Task: estimate the PBE result for PtRu3SiGe3 [Pm].
Answer: volume per atom 15.1 Å³/atom

In the lab, unstrained CdS (F-43m) shows a volume of 24.81 Å³/atom (diffraction).
Task: estimate the Stillinger-Weber (force field) result for zincblende CdS [F4̄3m] (-0.75% uniaxial strain parallel to [111]).
Answer: volume per atom 24.7 Å³/atom

Task: estimate the Stillinger-Weber (force field) result for rhombohedral Cd₂Zn₃S₄Se [R3m] (-1.2% (0001) biaxial strain).
Answer: volume per atom 21.8 Å³/atom

In experiments on unstrained Fe (Im-3m), the volume is 11.64 Å³/atom (10 K, diffraction).
Task: estimate the PBEsol result for tetragonal Fe [I4/mmm] (+2.4% (001) biaxial strain).
Answer: volume per atom 10.4 Å³/atom

Task: estimate the PET-OMat-S (machine-learned potential) result for tetragonal KLaMg₂O₄ [P4/mmm] (-1.5% (001) biaxial strain).
Answer: volume per atom 14.6 Å³/atom

Q: What does r²SCAN give for Sr3Zr2SnO9 [P4/mmm]?
A: The volume per atom is 14.0 Å³/atom.

Task: estimate the PBE result for InNaO [P4/mmm].
Answer: volume per atom 17.9 Å³/atom

Q: What does PBEsol give for monoclinic LaLuTaNbO₈ [P2]?
A: The volume per atom is 12.6 Å³/atom.

Task: estimate the PBEsol result for rhombohedral Ba₂LaTaO₆ [R3̄] (+3% (0001) biaxial strain).
Answer: volume per atom 16.5 Å³/atom

Task: estimate the PET-OMAD-S (machine-learned potential) result for orthorhombic HfMoSi₄ [Cmme].
Answer: volume per atom 14.6 Å³/atom

Q: What does LDA give for tetragonal TlGaS₂ [I4/mcm]?
A: The volume per atom is 22.0 Å³/atom.

In the lab, InI (Cmcm) shows a volume of 37.20 Å³/atom (diffraction).
Q: What does LDA give for cubic InI [Pm3̄m]?
A: The volume per atom is 32.7 Å³/atom.

Q: What does PBE give for orthorhombic Mg₂Mn₂AsP [Pnma]?
A: The volume per atom is 15.4 Å³/atom.

Experimentally, RbNaS (P4/nmm) has a volume of 27.78 Å³/atom (diffraction).
Q: What does PBEsol+D3(BJ) give for tetragonal RbNaS [P4/nmm]?
A: The volume per atom is 25.5 Å³/atom.

Q: What does MACE-MPA-0+D3(BJ) (machine-learned potential) give for monoclinic MgCdZnO₃ [P2₁] (-1.5% (001) biaxial strain)?
A: The volume per atom is 13.1 Å³/atom.

Task: estimate the r²SCAN result for tetragonal WNi [P4/mmm] (-1.6% (001) biaxial strain).
Answer: volume per atom 13.0 Å³/atom

In experiments on NiB (Cmcm), the volume is 8.02 Å³/atom (diffraction).
Q: What does CHGNet 0.3.0 (machine-learned potential) give for NiB [Pnma]?
A: The volume per atom is 8.0 Å³/atom.

Task: estimate the PET-OMAD-S (machine-learned potential) result for trigonal TaSiC₂ [P3m1] (+0.5% (0001) biaxial strain).
Answer: volume per atom 12.3 Å³/atom

Q: What does MACE-MPA-0 (machine-learned potential) give for Pt5CoSi2Ge [Pm] (+1% biaxial strain in the (001) plane)?
A: The volume per atom is 14.7 Å³/atom.

Q: What does PBEsol give for trigonal MgCd₂PAs [P3m1] (+3.6% uniaxial strain parallel to [112̄0])?
A: The volume per atom is 21.2 Å³/atom.

Task: estimate the LDA result for orthorhombic WMo [Cmmm].
Answer: volume per atom 15.2 Å³/atom

Task: estimate the SevenNet-l3i5 (machine-learned potential) result for IrAuCd4Al2 [R3m].
Answer: volume per atom 20.5 Å³/atom

Task: estimate the MACE-MPA-0 (machine-learned potential) result for tetragonal LaMnFeGe₂ [I4̄m2] (+4.5% uniaxial strain parallel to [110]).
Answer: volume per atom 18.6 Å³/atom

Experiment gives MgF2 (P42/mnm) a volume of 10.73 Å³/atom (diffraction).
Q: What does PET-OMat-S (machine-learned potential) give for hexagonal MgF₂ [P6₃/mmc]?
A: The volume per atom is 13.5 Å³/atom.

Q: What does LDA give for tetragonal MgZnO₂ [P4̄m2]?
A: The volume per atom is 11.5 Å³/atom.

Q: What does PBEsol give for rhombohedral InGa₄AsSb₄ [R3m]?
A: The volume per atom is 28.6 Å³/atom.

Experimentally, unstrained RbAgO (I4/mmm) has a volume of 23.74 Å³/atom (diffraction).
Task: estimate the PBEsol result for RbAgO [I4/mmm] (-1.5% biaxial strain in the (001) plane).
Answer: volume per atom 23.3 Å³/atom

Task: estimate the PBEsol result for TiRuIrAl [P4mm] (+2.4% biaxial strain in the (110) plane).
Answer: volume per atom 14.2 Å³/atom

Task: estimate the SevenNet-l3i5 (machine-learned potential) result for orthorhombic In₃GaN₃As [Amm2].
Answer: volume per atom 17.7 Å³/atom

Q: What does r²SCAN give for trigonal TaNbC [P3m1]?
A: The volume per atom is 14.1 Å³/atom.

Q: What does revTPSS give for tetragonal Pb₄SnSe₅ [I4/mmm]?
A: The volume per atom is 28.6 Å³/atom.

Q: What does r²SCAN give for tetragonal SnPbS₂ [P4/nmm]?
A: The volume per atom is 26.3 Å³/atom.